Calculated properties

Within r2SCAN+D3(BJ), SnBr2I2 (C2/c) (at 2 GPa) is found to have a calculated band-gap energy of 2.2 eV. Experimentally, C9H3BCl4F2N2 (P-1) has a = 7.629, b = 8.181, c = 11.203 Å (single crystal, 90 K, single-crystal X-ray diffraction, on the paper's own axes). C$_{9}$H$_{3}$BCl$_{4}$F$_{2}$N$_{2}$ (P-1) (pressurized to 1.5 GPa) was studied in r2SCAN+D3(BJ), where its unit-cell edge length a equals 7.575 Å, its b-axis length equals 7.481 Å, its unit-cell edge length c equals 10.95 Å, its crystallographic density D$_{x}$ equals 2.119 g cm⁻³, its average nearest-neighbour interatomic distance equals 1.348 Å and its d$_{min}$(N–first shell) equals 1.337 Å. Ba$_{2}$CuFeO$_{3}$S (P4/nmm) ((100)-plane biaxial strain: -3.6%) was studied in PBEsol, where its net magnetization equals 0.6 μB per atom. NO$_{2}$Tl (P3$_{1}$21) (+2.4% equibiaxial strain in (0001), other strain components zero) was studied in PBEsol, where its total energy per atom referenced to zero strain equals 2.081 meV/atom and its avg. in-plane stress (+ = tension) equals 1.244 GPa. Al3InS4F4 (P3m1) was studied in GAM, where its reciprocal of the direction-averaged inverse hole effective mass equals 2.244 m0. Within r2SCAN+D3(BJ), Cu2MoCl6 (R-3) is found to have a calculated band-gap energy of 0.0 eV. Within r2SCAN-L, Co2AgRu4 (Imm2) is found to have a density of states within about 0.2 eV of the Fermi energy of 1.155 states/eV per atom, a spin polarization near E$_{F}$ of -23.28 % and a max. atomic spin moment m$_{s}$ of 1.516 μB. the Nb-Ir compound Nb$_{9}$Ir (C2/m) was studied in PBEsol, where its density of states within about 0.2 eV of the Fermi energy equals 0.890 states/eV per atom. Within SevenNet-0 (machine-learned potential), the Nd-Pt-In compound Nd$_{3}$Pt$_{2}$In$_{3}$ (P-62m) (remark: without LO-TO splitting) is found to have a highest-frequency Γ mode without LO–TO splitting of 133 cm-1. Within r²SCAN, Au$_{2}$In$_{2}$Sb (gold indium antimonide) (P-3m1) ((0001)-plane biaxial strain: +1%) is found to have a calculated band-gap energy of 0.0 eV. Tl$_{2}$CdPbS$_{4}$ (thallium cadmium lead sulfide) (P4$_{2}$/mcm) was studied in r²SCAN, where its density of states within about 0.4 eV of the Fermi energy equals 0.394 states/eV per atom and its relative energy vs. I-42m ordering equals 89.41 meV/atom. Li2LaSbTe3S (Pm) was studied in AM05 (remark: doubtful), where its electron effective mass m* equals 0.27 m0.